ordered W₀.₂₅Mo₀.₇₅S₁.₂₅Se₀.₇₅ [#6] | GFN1-xTB (tight binding) (remark: doubtful: it relaxed to a cell whose proportions differ from the given one's by over 8%) | volume 18 Å³ per atom
PtNiTe₂ [#160], biaxial ε_∥ = +0.5%, (0001) plane | PBE+D3(BJ) | lattice constant a 3.898 Å | lattice constant c 18.84 Å | density 10.23 g/cm³ | mean distance to the nearest neighbour 2.544 Å | shortest distance from Te to its first shell of neighbours 2.483 Å | longest distance from Te to its first shell of neighbours 2.614 Å
ordered Mg₀.₃₇₅Zn₀.₆₂₅S₀.₅Se₀.₅ [#6] | HSE06@PBE | theoretical smallest direct gap 2.930 eV
SrHfMo₂P₆ [#28] | PET-OMAD-S (machine-learned potential) (remark: without LO-TO splitting) | highest zone-center phonon frequency 435 cm⁻¹
NiPdGeSi [Pm] | LDA | theoretical band gap 0.0 eV
GaBP₂ [#115] | PET-MAD-S 1.6 (machine-learned potential) | shear modulus (Hill average) 85.08 GPa | Young's modulus (Hill average) 205.6 GPa | elastic constant C11 234.5 GPa | elastic constant C12 36.36 GPa | elastic constant C13 71.58 GPa | elastic constant C33 232.3 GPa
Si₂CGe [#122], biaxial ε_∥ = -1%, (001) plane | GFN1-xTB (tight binding) | mean electron effective mass 0.33 electron masses
MgZnSn2O6 [R3] | PBE+U | mean electron effective mass 0.25 electron masses
Sn₂HfGeN₄ [#8], shear strain of +3.6% between the [100] and [010] directions | HSE06@PBE | theoretical band gap 1.9 eV
GaAl2 [I4/mmm], at 7.5 GPa | revPBE | density of states within about 0.2 eV of the Fermi level 0.382 states/eV per atom
Li₂Mn₃F₈ [#166] | LDA+U | largest spin moment on one atom 4.655 μB
B2 nickel monoaluminide [#221], biaxial ε_∥ = -3%, (110) plane | MS2 | volume 11 Å³ per atom [measured: unstrained NiAl (Pm-3m): volume 11.96 Å³/atom (diffraction)]